NiFe (P4/mmm), +6.75% shear strain between [001] and [110]
functional: DFT-PBE
electronic DOS in a window of about ±0.2 eV centered on the Fermi energy: 1.151 states/eV per atom
spin polarization around the Fermi energy: -55.98 %
highest spin moment of any atom: 2.513 μ_B
elastic strain energy: 12.85 meV atom⁻¹
shear stress component: 5.603 GPa
experiment: unstrained NiFe (alloy, Fm-3m): ordered moment = 2.6 μB (for Fe, neutron diffuse scattering)

Ge7C (P3m1)
functional: DFT-PBEsol
atomic volume: 20.2 Å³ per atom

ordered Ga0.75Al0.25N (Pm), -0.75% biaxial strain in the (001) plane
functional: DFT-r2SCAN
theoretical energy gap: 2.93 eV
experiment: Ga0.75Al0.25N (alloy, P63mc): band gap = 3.95 eV (film, 106 nm, 300 K, spectroscopic ellipsometry)

Ga2AlPAs2 (I-4m2)
functional: DFT-PBE
ΔH_f: -0.41 eV atom⁻¹

Mn2SbPSe6 (R3), -2.4% biaxial strain in the (0001) plane
functional: rVV10
ε_zz (z normal to the (0001) plane): 3.791 %

Cs4As3Cl3 (Cm)
functional: DFT (LDA)
theoretical lowest direct band-gap energy E_dir: 0.449 eV

Cr2SeTe (Pmn21), +1.6% uniaxial strain along [100]
functional: DFT (LDA)
net magnetic moment μ: 0.00 Bohr magnetons per atom

ordered Mg0.25Zn0.75O (P3m1), -2.4% biaxial strain in the (11-20) plane
functional: AM05
hole effective mass (harmonic mean over directions): 0.835 m_e

ordered Ga0.5Al0.5As (Cm)
functional: DFT-PBEsol
minimum first-shell distance around Al: 2.456 Å
first-shell Al bond distance (max.): 2.469 Å

ZrNbN2 (P4/mmm), +3.6% biaxial strain in the (001) plane
functional: MACE-MPA-0 (machine-learned potential)
elastic strain energy: 46.04 meV atom⁻¹
average of the two in-plane principal stresses (tension taken as positive): 15.81 GPa

cubic LaCuO3, started as Pm-3m
functional: DFT-PBEsol
ΔH_f: -2.03 eV atom⁻¹

Zn3TlPAs2 (P-6m2), +0.5% biaxial strain in the (0001) plane
functional: optB88-vdW
atomic volume: 23.0 Å³ per atom

WSiC2 (Pm), +1.5% uniaxial strain along [010]
functional: DFT-r2SCAN
atomic volume: 11.7 Å³ per atom

WC-type VN (P-6m2)
functional: DFT-r2SCAN
atomic volume: 8.5 Å³ per atom
experiment: VN (Fm-3m): volume = 8.82 Å³/atom (293 K, diffraction)

Cd4SSe2Te (P3m1), P3m1 order with 10% unlike pairs
functional: PET-MAD-S 1.6 (machine-learned potential)
atomic volume: 29.4 Å³ per atom

CuGaO2 (I4mm), at 12 GPa
functional: PBE+D3(BJ)
mean Fermi velocity ⟨v_F⟩: 5.942 10⁵ m/s

ordered GaTe0.5Se0.5 (P3m1), -1.6% biaxial strain in the (0001) plane
functional: r2SCAN+D3(BJ)
theoretical lowest direct band-gap energy E_dir: 1.098 eV
experiment: GaTe0.5Se0.5 (alloy, monoclinic, C2/m): band gap = 1.8 eV (nanostructure, photoluminescence)

LuScSi2O7 (C2), at 4 GPa
functional: DFT-HSE06
remark: doubtful: the k-points may have missed a band edge, or a crossing of bands
theoretical energy gap: 6.78 eV

ZrSe2 (P42/nmc)
functional: DFT-PBE
atomic volume: 24.3 Å³ per atom

Zn3As2 (Pn-3m), at 3 GPa
functional: LAK
theoretical energy gap: 0.00 eV
experiment: Zn3As2 (tetragonal) at ambient pressure: band gap = 0.93 eV (300 K)

MoReS2Se2 (P3m1), at 1.5 GPa
functional: DFT-PBE
electronic DOS in a window of about ±0.2 eV centered on the Fermi energy: 0.446 states/eV per atom

HfZrTiN3 (P-3m1), P-3m1 order with 33% unlike pairs
functional: DFT-r2SCAN
remark: doubtful: it includes the strain energy of another functional's geometry
ΔH_f: -1.96 eV atom⁻¹

ordered Si0.5Ge0.125Sn0.375 (Cm), +1.2% biaxial strain in the (001) plane
functional: DFT (LDA)
theoretical energy gap: 0.00 eV

ordered Ge0.25Si0.75O2 (C2/m), at 6 GPa
functional: DFT-PBEsol
first-shell O bond distance (max.): 1.877 Å
volume change: -2.067 %